wurtzite ZnS / DFT-HSE06 / V/N: 20.0 Å³/atom; vs measured: volume = 19.81 Å³/atom (diffraction)